| Compound | Space group | Case | measured | Theory | Remark | Result |
|---|---|---|---|---|---|---|
| ScAlN<sub>2</sub> | P-4m2 | - | - | PBEsol | - | volume 12.3 Å3/atom |
| NiAs-type nickel antimonide | - | - | a = 3.94, c = 5.14 Å (NiAs type), density = 8.23 g/cm³ (breithauptite, specific gravity) | PBEsol | - | cell length a 3.914 angstrom; lattice parameter c 5.073 angstrom; volumetric mass density 8.906 g/cm³; mean nearest-neighbour distance 2.564 angstrom |
| AuCu3-type ScIn3 | Pm-3m | on the lattice of YIn3 | - | PBEsol | - | mean nearest-neighbour distance 3.228 angstrom; average distance from the Sc site to its 12 nearest neighbors 3.228 angstrom |
| L11 PtCu | R-3m | uniaxial strain ∥ [0001]: +1.5% | - | PBE | - | Fermi-surface average of v<sub>F</sub> 7.483 10⁵ m/s; E<sub>strained</sub> − E<sub>unstrained</sub> 1.960 meV per atom |
| TaSbS<sub>2</sub> | P-6m2 | - | - | r2SCAN | - | electronic density of states near the Fermi level (within about 0.2 eV) 0.246 states/eV per atom |
| B1 strontium telluride | - | uniaxial strain ∥ [001]: -2% | - | PBEsol | - | volume 35.6 Å3/atom |
| hcp silver | P6<sub>3</sub>/mmc | uniaxial strain ∥ [1-100]: +1% | - | revPBE | doubtful | E<sub>strained</sub> − E<sub>unstrained</sub> 0.552 meV per atom |
| Li2ZrN2 | P-3m1 | +2% uniaxial strain along [11-20], other dimensions held | - | PBEsol | - | E<sub>strained</sub> − E<sub>unstrained</sub> 4.315 meV per atom; applied uniaxial stress (σ > 0 for tension) 6.915 GPa |
| TiAgGa2 | P-6m2 | - | - | r2SCAN | - | bulk modulus 109 GPa |
| LuRh3B | Pm-3m | - | volume = 14.16 Å³/atom (diffraction) | r2SCAN | - | volume 14.3 Å3/atom |
| WSiC<sub>2</sub> | P3m1 | - | - | PET-MAD-S 1.6 (machine-learned potential) | - | Voigt–Reuss–Hill shear modulus 106.5 GPa; isotropic Young's modulus in the Voigt–Reuss–Hill (VRH) scheme 278.7 GPa; C11 404.7 GPa; C12 160.1 GPa; C13 135.1 GPa; C33 513.3 GPa |
| hexagonal close-packed osmium | - | shear strain of +1.5% between the [0001] and [1-100] directions | unstrained Os (P63/mmc): electron–phonon coupling constant = 0.4 | PBEsol | - | electron-phonon coupling constant λ 0.413; electronic MFP λ<sub>e</sub> (T = 300 K) 8.617 nm |